Simulation summary

r2SCAN predicts that orthorhombic Lu<sub>3</sub>Os<sub>2</sub>Ga<sub>9</sub> [No. 71] has a volume per atom of 17 Å3/atom.

HSE06 predicts that monoclinic SnV<sub>4</sub>O<sub>12</sub> [No. 5] has a volume per atom of 15 Å3/atom.

Experiment gives Zr2N2S (P63/mmc) a volume of 14.47 Å³/atom (diffraction). r2SCAN+rVV10 predicts that Zr2N2S [P63/mmc] has a volume per atom of 14 Å3/atom.

r2SCAN gives orthorhombic Y<sub>6</sub>CoBi<sub>2</sub> [No. 44] a volume per atom of 28 Å3/atom.